Calculated properties

formula & symmetry & system & method & remark & result & lab value \\
\hline
monoclinic rubidium silver cadmium sulfide RbAgCdS$_2$ & #13 & - & r2SCANh & - & computed band gap 2.82 eV & - \\
C3H3BrN2S3 & P21/m & - & rVV10 & - & volume 16.0 Å³ per atom & - \\
scheelite calcium tungsten oxide & - & - & BEEF-vdW & - & formation energy -2.72 eV per atom & formation enthalpy = -392.5 kcal/mol (298 K) \\
monoclinic intermetallic Co$_3$NiAl$_2$ & #8 & under biaxial strain of +0.8% in the (100) plane & DFT (r2SCAN) & - & net magnetic moment 0.83 μB per atom & - \\
B11 TiAg & #129 & - & HLE17 & doubtful & mean Fermi velocity 2.636 10⁵ m/s & - \\
Cd2HgS2Te & Imm2 & - & MACE-MPA-0 (machine-learned potential) & without LO-TO splitting & highest zone-center phonon frequency 244 cm⁻¹ & - \\
MgHfCo2 & Fm-3m & - & PET-OMat-S (machine-learned potential) & - & volume 14.4 Å³ per atom & - \\
monoclinic Ag$_3$InP$_2$O$_8$ & #12 & - & hybrid DFT (HSE06) & - & computed smallest direct gap 3.342 eV; hole mass (harmonic mean over directions) 2.442 m_e & - \\
triclinic C$_{26}$H$_8$I$_2$F$_{14}$N$_2$O$_4$ & #2 & - & r2SCAN+D3(BJ) & - & formation energy -0.73 eV per atom & - \\
trigonal Mg$_2$SiS$_4$ & #164 & - & MACE-MPA-0 (machine-learned potential) & - & bulk modulus 53 GPa & - \\
AlCo3 & Pm-3m & +3% biaxial strain in the (001) plane & PET-OMat-S (machine-learned potential) & - & volume 11.3 Å³ per atom & - \\
Cr3AgSe8 & C2/m & - & PBEsol+DMFT & - & largest lasting moment of a d shell in the paramagnet 3.157 μB; largest instantaneous moment of a d shell 3.401 μB & - \\
rutile molybdenum dioxide & #136 & - & HSE12 & - & computed band gap 0.00 eV & - \\
TiV2S6 & P-31m & - & rev-vdW-DF2 & - & net magnetic moment 0.12 μB per atom & - \\
orthorhombic intermetallic BaZnGa$_2$ & #63 & - & DFT (r2SCAN) & - & volume 24.2 Å³ per atom & - \\
triclinic C$_8$H$_{20}$Cu$_2$I$_2$N$_4$S$_4$ & #2 & pressurized to 0.5 GPa & TM & - & computed smallest direct gap 2.048 eV & - \\
nickel & - & - & DFT (r2SCAN) & - & bulk modulus 220 GPa & bulk modulus = 188 GPa (fcc, 0 K) \\
tetragonal uranium tungsten nitride UWN$_4$ & #123 & (001) in-plane biaxial strain of +1.5%, no out-of-plane cell relaxation & SevenNet-l3i5 (machine-learned potential) & - & lowest optical phonon at the zone centre (negative if imaginary) -251.7 cm⁻¹ & - \\
tetragonal intermetallic MnInAl$_2$ & #139 & - & DFT (PBEsol) & - & net magnetic moment 0.48 μB per atom & - \\
Ge2Bi2S5 & P-3m1 & - & rev-vdW-DF2 & - & mean electron effective mass 0.21 electron masses & - \\
UGeSe & I4/mmm & +1.5% uniaxial strain along [001] & PET-OMat-S (machine-learned potential) & - & volume 21.8 Å³ per atom & unstrained UGeSe (I4/mmm): volume = 21.87 Å³/atom (diffraction) \\
orthorhombic intermetallic CrRu$_2$MgZn & #59 & under biaxial strain of +1.5% in the (100) plane & HSEsol & - & density of states within about 0.4 eV of the Fermi level 0.305 states/eV per atom; energy relative to the unstrained cell 3.537 meV/atom; mean in-plane stress, positive in tension 2.818 GPa & - \\
monoclinic vanadium titanium silicide V$_2$Ti$_3$Si$_4$ & #14 & under biaxial strain of -0.75% in the (001) plane & DFT (PBEsol) & - & volume 13.9 Å³ per atom & - \\
orthorhombic Ru2TbCP & Cmcm, No. 63 & - & DFT (PBEsol) & - & net magnetic moment 1.19 μB per atom & - \\